Simulation summary

- Cu2NiO2 (space group P-3m1): BLYP total magnetic moment per atom 0.18 μ_B/atom
- tetrataenite (FeNi): LDA total magnetic moment per atom 1.47 μ_B/atom [experimental value: Fe0.5Ni0.5 (alloy, Fm-3m): saturation moment per atom = 1.69 μB (experimental value quoted from Swartzendruber et al.)]
- Zn2Fe (space group No. 63): PBEsol+SOC total magnetic moment per atom 0.76 μ_B/atom
- Ir4Fe (space group No. 87): SOGGA (remark: not the ground state) total magnetic moment per atom 0.51 μ_B/atom
- Bi2CoO6 (space group No. 162), [0001] axis strained uniaxially by +0.8%: LDA+U total magnetic moment per atom 0.34 μ_B/atom
- orthorhombic copper germanate, [010] axis strained uniaxially by -1%: r²SCAN (remark: not the ground state) total magnetic moment per atom 0.20 μ_B/atom
- Pt8Co (space group No. 139), under biaxial strain of -0.75% in the (001) plane: LDA total magnetic moment per atom 0.43 μ_B/atom
- FeRh3AlGa (space group I4/mmm): r²SCAN total magnetic moment per atom 0.73 μ_B/atom